| crystal | space group | system | functional | computed band gap [eV] | lab value |
|---|---|---|---|---|---|
| tetragonal AgTe2Tl | I-4m2 | - | rev-vdW-DF2 | 0.00 | AgTe2Tl (phase not stated): band gap 0.6 eV |
| orthorhombic CsSe3YZn | Cmcm | r2SCAN+rVV10 optimized structure | LC-ωPBE | 7.71 | band gap 2.41 eV ((010) face, optical) |
| antifluorite K2Te | - | r2SCAN+rVV10 optimized structure | G0W0 from r2SCAN, plus r2SCAN's shift by spin-orbit coupling | 3.83 | - |
| Cs5P5Se12 | P-4 | on the r2SCAN+rVV10 structure | B3LYP | 2.60 | optical gap 2.17 eV (approximate, absorption edge) |